Rb4Pb9 (P21/m): theory against experiment

Volume: calculated: r2SCAN meta-GGA 42.49 Å³/atom | measured: 40.26 Å³/atom (diffraction)